PET-OMat-S (machine-learned potential) run on trigonal InGaNSb (11-20) in #156, 5.8 Å thick film finished: surface energy = 0.29 J m-2
r²SCAN run on RuNiGe4 in R-3m, neutral Ge-on-Ni antisite, 24-atom cell finished: electronic DOS in a window of about ±0.4 eV centered on the Fermi energy = 0.423 states/eV per atom
GGA-PBE run on trigonal Cs2NaBr3 (11-20) in #164, 9.5 Å thick film finished: electron affinity χ = 1.62 eV
GGA-PBEsol run on rock-salt InN, In_i^× center, 32-atom host supercell finished: max. displacement of host atoms = 0.563 Å
GGA-PBE run on Ga2Al3P3As2 in Cm finished: lattice parameter along the a axis = 13.12 Å, unit-cell parameter b = 3.960 Å, c-axis lattice parameter = 9.697 Å
r²SCAN run on trigonal Al3PAs2 (11-20) in #156, 4.0 Å thick film finished: electron affinity χ = 3.68 eV
GGA-PBEsol run on tetragonal Ga2S2Te in #109, Ga_i^× center, pure-element reservoirs, 30-atom supercell finished: energy of formation = 1.77 eV
rSCAN run on tetragonal Na2Ti2Sb2O in #139, Na_Ti^× center, 35-atom host supercell finished: electronic DOS in a window of about ±0.4 eV centered on the Fermi energy = 0.359 states/eV per atom
GGA-PBEsol run on tetragonal SrCuNiAs2 in #119 (remark: without LO-TO splitting) finished: highest optical phonon frequency at Γ = 228 cm⁻¹
GGA-PBEsol run on L10 CoPt in P4/mmm, (110) surface, 3.8 Å film finished: vacuum work function = 5.26 eV
GGA-PBE run on rhombohedral CSi3 (11-20) in #160, 6.8 Å thick film finished: surface energy = 0.93 J m-2
GGA-PBEsol run on orthorhombic ordered NiGe0.5Si0.5 in #26 finished: enthalpy of formation = -0.47 eV/atom
GGA-PBEsol run on wurtzite ZnSe finished: enthalpy of formation = -0.66 eV/atom; vs expt.: ZnSe (F-43m): formation enthalpy = -163 kJ/mol (298 K)
LDA run on rhombohedral TaS2 in #166, 2D form, layer count 2 finished: electronic DOS in a window of about ±0.2 eV centered on the Fermi energy = 0.495 states/eV per atom
SevenNet-0 (machine-learned potential) run on tetragonal ordered LiTa0.5Nb0.5O3 in #107 (remark: doubtful: the cell and its end members may not have kept one structure) finished: energy of mixing ΔE_mix (reference states: LiNbO3 and LiTaO3, both in space group P4mm) = 2.144 meV per atom
r²SCAN run on MnFeO3 in R3c (remark: not the ground state) finished: electronic DOS in a window of about ±0.4 eV centered on the Fermi energy = 0.548 states/eV per atom, spin polarization near E_F = -32.40 %, largest local spin magnetic moment μ_spin = 4.057 Bohr magnetons
PET-OMat-S (machine-learned potential) run on NiAs-type PtSn in #194 finished: mean atomic volume = 20.8 Å^3/atom; vs expt.: volume = 19.91 Å³/atom (diffraction)
GGA-PBEsol run on tetragonal LiBeAs in #129 finished: theoretical largest energy gap near the Fermi level = 0.936 eV, theoretical gap between the highest occupied and lowest unoccupied levels = 0.936 eV
GGA-PBE run on monoclinic ordered Ge2Sn0.5Si0.5N4 in #6 finished: mean atomic volume = 12.9 Å^3/atom
r²SCAN run on Sn2Si3C4Ge in P3m1, (11-20) surface, 5.2 Å film (remark: doubtful: it includes the strain energy of another functional's geometry) finished: surface energy = 1.32 J m-2
r²SCAN run on trigonal Ag5Pb2O6 in #162, In_Pb center, 1/4 substitution finished: lattice parameter along the a axis = 5.895 Å, c-axis lattice parameter = 6.430 Å, average distance from the impurity site to the 6 nearest atoms = 2.189 Å, relative change in volume per atom = -2.311 %
GGA-PBE run on Nb2C, film with its surfaces parallel to the (10-10) planes, thickness ≈ 8 Å, Ti substituted for the outermost Nb finished: vacuum work function = 3.11 eV
GGA-PBE run on hexagonal BaTiO3 in #194, V_Ti^× center (site 2 of 2), 30-atom host supercell (remark: doubtful) finished: total spin moment per cell = 3.999 Bohr magnetons, largest local spin magnetic moment μ_spin = 0.313 Bohr magnetons
GGA-PBEsol run on tetragonal W2Ge3 in #139, Ge_W^× center, 25-atom host supercell finished: electronic DOS in a window of about ±0.4 eV centered on the Fermi energy = 0.526 states/eV per atom